First-principles data

At the r2SCAN+U level, ScFe₃O₆ in Pna2₁ shows a maximum atomic magnetic moment μ_max of 3.89 Bohr magnetons, a saturation magnetic polarisation J_s of 0.00 T and an energy by which FM order is favored over the best competing order of -200 meV per magnetic atom.

At the GGA-PBEsol level, Hf3Co2Pd13Sn2 in C2/m shows an average volume per atom of 15 Å3/atom.

According to r2SCAN meta-GGA, Au5Ge3F in C2/m has a formation energy of -0.3 eV atom⁻¹.

According to r2SCAN+rVV10, MoIr₂O₇ in P2₁ has an average volume per atom of 11 Å3/atom.

At the r2SCAN+rVV10 level, TiNa₂O₂S in Cmcm shows a density ρ of 2.66 g/cm3, a formation energy ΔE_cp relative to the most competing phases of 79 meV/atom and a cohesive energy of 4.92 eV atom⁻¹.

According to r2SCAN+U, V₃LaO₆ in Cmcm has a density ρ of 5.00 g/cm3 and a formation energy ΔE_cp relative to the most competing phases of 57 meV/atom.

At the r2SCAN meta-GGA level, AlCo₃Hf₂ in P3̄m1 shows a formation energy of -0.5 eV atom⁻¹.

At the r2SCAN meta-GGA level, MoNbSr₂O₆ in I4/m shows a magnetic moment per atom of 0.0 μB/atom.

According to r2SCAN meta-GGA, K2Ba3Nb2Re2O13 in C2/m has a formation energy of -2.5 eV atom⁻¹.

At the r2SCAN+U level, Ni₂Zn₂O₅ in C2/m shows an average volume per atom of 10 Å3/atom.

According to r2SCAN meta-GGA, SrCuS2O6 in P-1 has a calculated E_g^dir of 0.28 eV.

According to r2SCAN+rVV10, Ta₂SiO₇ in Cmmm has a calculated band gap of 2.4 eV.

At the r2SCAN+rVV10 level, Bi2PdHfSe6 in P-1 shows a magnetic moment per atom of 0.0 μB/atom.

According to r2SCAN meta-GGA, Cu₃Cr₃Nb₄ in P3̄m1 has an average volume per atom of 15 Å3/atom.

As measured, Nb2CuO6 (Pbcn) has a volume of 11.26 Å³/atom (diffraction). According to r2SCAN+U, β-Nb₂CuO₆ has an average volume per atom of 11 Å3/atom.

According to r2SCAN+U, Ga₂Fe₄O₉ in C2/m has a formation energy of -1.8 eV atom⁻¹.